Calculated properties

| Compound | Symmetry | Case | Functional | Remark | Result | measured |
|---|---|---|---|---|---|---|
| ordered Ge₀.₂₅Sn₀.₇₅O₂ | C2/m | - | PBEsol | - | crystallographic density Dx 6.713 g cm⁻³; average distance from each atom to its closest neighbor 1.969 Å; a-axis length 9.311 Å; lattice parameter b 6.277 Å; lattice parameter c 4.712 Å; lattice angle β of the conventional cell 90.22 deg | - |
| BaCaSn₂O₆ | P4/mmm | - | PBE | - | crystallographic density Dx 6.036 g cm⁻³; average distance from each atom to its closest neighbor 2.219 Å; a-axis length 4.128 Å; lattice parameter c 8.247 Å; average distance from the Sn site to its 6 nearest neighbors 2.064 Å | - |
| B2 TiCu | - | started as CsCl type | PBE | - | crystallographic density Dx 6.289 g cm⁻³; average distance from each atom to its closest neighbor 2.673 Å; a-axis length 3.087 Å; shortest interatomic distance involving Cu 2.673 Å | TiCu (amorphous): density = 6.25 g/cm³ |
| cubic perovskite SnHfO₃ | - | - | PBEsol | - | crystallographic density Dx 8.288 g cm⁻³; average distance from each atom to its closest neighbor 2.222 Å; a-axis length 4.105 Å; average distance from the Hf site to its 6 nearest neighbors 2.052 Å | - |
| PtTe | P6₃/mmc | - | PBEsol | - | crystallographic density Dx 12.52 g cm⁻³; average distance from each atom to its closest neighbor 2.787 Å; a-axis length 4.224 Å; lattice parameter c 5.540 Å; average distance from the Pt site to its 8 nearest neighbors 2.796 Å | a = 4.138, c = 5.461 Å (NiAs type) |
| NbCuBr₂F | P2/m | - | r²SCAN | - | crystallographic density Dx 5.416 g cm⁻³; average distance from each atom to its closest neighbor 2.355 Å; a-axis length 4.101 Å; lattice parameter b 3.302 Å; lattice parameter c 7.848 Å; lattice angle β of the conventional cell 104.7 deg | - |
| SnAl₂ | Immm | - | PBE | - | crystallographic density Dx 4.596 g cm⁻³; average distance from each atom to its closest neighbor 2.915 Å; a-axis length 3.075 Å; lattice parameter b 3.963 Å; lattice parameter c 10.24 Å; average distance from the Sn site to its 12 nearest neighbors 3.147 Å | - |
| SiZr₃O₈ | R3̄m | - | PBEsol | - | crystallographic density Dx 5.876 g cm⁻³; average distance from each atom to its closest neighbor 2.043 Å; a-axis length 3.565 Å; lattice parameter c 33.09 Å; average distance from the Si site to its 8 nearest neighbors 2.021 Å | - |
| YScN₂ | Cm | - | LDA | - | crystallographic density Dx 5.407 g cm⁻³; average distance from each atom to its closest neighbor 2.272 Å; a-axis length 17.01 Å; lattice parameter b 3.276 Å; lattice parameter c 5.678 Å; lattice angle β of the conventional cell 109.5 deg | - |
| Zr₂GeSiO₈ | I4̄ | - | r²SCAN | - | crystallographic density Dx 5.583 g cm⁻³; average distance from each atom to its closest neighbor 1.785 Å; a-axis length 4.812 Å; lattice parameter c 10.56 Å | - |
| wurtzite gallium monophosphide | - | - | PBEsol | - | crystallographic density Dx 4.167 g cm⁻³; average distance from each atom to its closest neighbor 2.351 Å; a-axis length 3.831 Å; lattice parameter c 6.315 Å; shortest interatomic distance involving Ga 2.351 Å | GaP (F-43m): density = 4.13 g/cm³ (theoretical density); GaP (P63mc): a = 3.842, c = 6.335 Å (nanostructure, synchrotron X-ray diffraction) |
| HfGeSi₂O₈ | I4̄m2 | - | PBE | - | crystallographic density Dx 5.769 g cm⁻³; average distance from each atom to its closest neighbor 1.710 Å; a-axis length 6.445 Å; lattice parameter c 6.032 Å; average distance from the Ge site to its 8 nearest neighbors 2.136 Å | - |
| CsScBr₃ | P6₃/mmc | - | PBEsol | - | crystallographic density Dx 4.390 g cm⁻³; average distance from each atom to its closest neighbor 2.924 Å; a-axis length 7.713 Å; lattice parameter c 6.131 Å; average distance from the Sc site to its 8 nearest neighbors 2.798 Å | - |
| HfCr₃N₄ | Pm3̄m | - | PBEsol | not the ground state | crystallographic density Dx 8.494 g cm⁻³; average distance from each atom to its closest neighbor 2.121 Å; a-axis length 4.242 Å; average distance from the Cr site to its 6 nearest neighbors 2.121 Å | - |
| Li₃Ag | I4/mmm | - | PBEsol | - | crystallographic density Dx 3.316 g cm⁻³; average distance from each atom to its closest neighbor 2.801 Å; a-axis length 4.121 Å; lattice parameter c 7.591 Å; shortest interatomic distance involving Ag 2.801 Å | - |
| NbSiO₄ | Cmmm | - | LDA | - | crystallographic density Dx 5.407 g cm⁻³; average distance from each atom to its closest neighbor 1.812 Å; a-axis length 6.372 Å; lattice parameter b 6.489 Å; lattice parameter c 2.748 Å; average distance from the Nb site to its 6 nearest neighbors 2.024 Å | - |